Calculated properties

- B2CLuNi2 (space group I4/mmm): PBE density of states within about 0.2 eV of the Fermi energy 0.479 states/eV per atom
- LiIrGa2 (space group Fm-3m), at 6 GPa: optB88-vdW density of states within about 0.2 eV of the Fermi energy 0.374 states/eV per atom, mean carrier speed at the Fermi energy 8.363 10⁵ m/s
- Al6Cu (space group R-3): LDA density of states within about 0.2 eV of the Fermi energy 0.371 states/eV per atom
- CuIn2Ir (space group P4/mmm): PBE density of states within about 0.2 eV of the Fermi energy 0.535 states/eV per atom, mean carrier speed at the Fermi energy 4.341 10⁵ m/s
- GeHfN2 (space group P-6m2): PBEsol (remark: doubtful) density of states within about 0.2 eV of the Fermi energy 0.250 states/eV per atom, mean carrier speed at the Fermi energy 2.320 10⁵ m/s
- hcp Ti: PBEsol density of states within about 0.2 eV of the Fermi energy 1.066 states/eV per atom, mean carrier speed at the Fermi energy 2.748 10⁵ m/s, isotropically averaged Drude plasma energy 3.946 eV, Drude ħω_p (ab-plane component) 3.908 eV, c-axis Drude plasma frequency 4.022 eV, product of resistivity and electron mean free path, averaged over directions 11.38 10⁻¹⁶ Ω m² [experiment: plasma energy 2.52 eV (Drude fit by eye to infrared optical constants)]
- CTiW (space group I-4m2), using the WMoC cell parameters: LDA density of states within about 0.2 eV of the Fermi energy 0.540 states/eV per atom
- Li (space group Im-3m), -1.5% biaxial strain in the (001) plane: r2SCAN density of states within about 0.2 eV of the Fermi energy 0.439 states/eV per atom, mean carrier speed at the Fermi energy 9.278 10⁵ m/s, isotropically averaged Drude plasma energy 6.970 eV, Drude ħω_p (ab-plane component) 6.983 eV, c-axis Drude plasma frequency 6.944 eV, product of resistivity and electron mean free path, averaged over directions 9.634 10⁻¹⁶ Ω m² [experiment: unstrained Li (Im-3m): plasma energy 6.4 eV (by fitting optical data), plasma energy 6.4 eV (Drude fit to optical data)]